MgTaPtAu (No. 123), (2+2) SL
functional: r2SCAN
K0: 155 GPa

Ba2Ca2SeSTe2 (No. 6), (1+1) SL
functional: PET-OMAD-S (machine-learned potential)
Voigt–Reuss–Hill shear modulus: 23.50 GPa
VRH Young's modulus: 58.99 GPa
highest Γ-point phonon frequency of the simulation cell: 204.1 cm⁻¹
Poisson's ratio (Voigt–Reuss–Hill average): 0.255
speed of sound (longitudinal, polycrystalline): 3.916 km s⁻¹
transverse elastic wave velocity in the polycrystal: 2.246 km s⁻¹

CsMnBr3 (No. 194)
functional: PBEsol
remark: not the ground state
largest on-site spin moment: 4.370 μ_B
lab value: ordered moment 3.3 μB (for Mn, neutron diffraction)

alpha-MnSe (Fm-3m)
functional: PBEsol
remark: not the ground state
enthalpy of formation: -0.2 eV atom⁻¹
lab value: formation enthalpy -172 kJ/mol

ordered Mg0.5Cd0.5Te (No. 59), (2+2) SL
functional: r2SCAN
average nearest-neighbor distance around Mg (CN = 6): 2.989 Å

Rh4CuAl3 (Pmmm)
functional: r2SCAN
enthalpy of formation: -0.9 eV atom⁻¹

DyVO4 (I41/amd)
functional: HSE06
magnetic moment: 0.8 μB per atom

PdCuTe2Se2 (No. 3), (4+4) SL
functional: HSE06
calculated VBM–CBM gap: 0.0 eV

Sr2Y2CuAgSeSTe4 (No. 38), (1+1) SL
functional: PBEsol
electron effective mass: 0.52 mₑ

TaAlSi (P21/m), 4 + 4 superlattice
functional: r2SCAN
ρ: 8.497 g/cm³
mean nearest-neighbour distance: 2.592 Å
a-axis lattice constant: 8.675 Å
lattice parameter b: 3.641 Å
c lattice constant: 11.68 Å
lattice angle β of the conventional cell: 90.32 °

c-BP
functional: r2SCAN
onset of the high-absorption region (α ≥ 10/μm): 3.761 eV
optical reflectivity at a wavelength of 589 nm: 26.58 %
refractive index at 589 nm: 3.128
imaginary refractive index (589 nm): 0.000
refractive index at 193 nm: 4.040
imaginary refractive index (193 nm): 4.742
lab value: refractive index 3.34 (at 458 nm, 298 K, Brewster angle)

BaSrAu3Al4As (No. 115), (2+2) SL
functional: HSE06
enthalpy of formation: -0.6 eV atom⁻¹

Cu2AlGaTe4 (No. 82), (1+1) SL
functional: r2SCAN
reciprocal of the direction-averaged inverse hole effective mass: 0.247 mₑ

AgAu (No. 129), (2+2) SL
functional: PBEsol
cell volume per atom: 17 Å³ per atom

IrPtAl2 (No. 166), (2+2) SL
functional: RPA@r²SCAN
enthalpy of formation: -0.9 eV atom⁻¹

Ag2SnAsSe4 (No. 1)
functional: r2SCAN
a-axis lattice constant: 4.141 Å
lattice parameter b: 6.865 Å
c lattice constant: 6.957 Å
ρ: 6.436 g/cm³
mean nearest-neighbour distance: 2.579 Å
average nearest-neighbor distance around Se (CN = 6): 2.880 Å